First-principles data

Within DFT-r2SCAN, Ti4Nb3Rh (Pmmm, orthorhombic) is found to have a Weiss temperature θ_W of -2.8 K.

In experiments on EuZnGe (P63/mmc), the Curie-Weiss temperature is 15.7 K (in the basal plane, from the inverse magnetic susceptibility, on a single crystal). Within r²SCAN+U, EuZnGe (P63/mmc) is found to have a Weiss temperature θ_W of -8.8 K.

Rb2Eu2BiSb (P4mm) was studied in r²SCAN+U, where its Weiss temperature θ_W equals -14 K.

Within DFT-r2SCAN, NbV2Ga4 (I4/mmm) (remark: The state that began with all its spins parallel has lost its moments, and lies 128 meV per spin above this order in r2SCAN, which is far less than parallel spins do in the model. So its spins don't follow the model, and none of these values can be relied on) is found to have a Weiss temperature θ_W of -646 K.

VNiZn (Pmmn, orthorhombic) was studied in DFT-r2SCAN (remark: The state that began with all its spins parallel has moments of quite other sizes, and lies 2.3 meV per spin above this order in r2SCAN, which is far less than in the model. So its spins don't follow the model, and none of these values can be relied on), where its Weiss temperature θ_W equals -56 K.

Within DFT-r2SCAN, V6FeRh (Cmmm, orthorhombic) is found to have a Weiss temperature θ_W of -1040 K.

CuRu3O12 (R3c, rhombohedral) was studied in DFT-r2SCAN, where its Weiss temperature θ_W equals 20 K, its magnon bandwidth W equals 314 meV, its magnon stiffness equals 382 meV Å² and its exchange stiffness constant equals 0.51 pJ/m.

Within r²SCAN+U, K2EuSi4O10 (P-1, triclinic) is found to have a Weiss temperature θ_W of 3.4 K.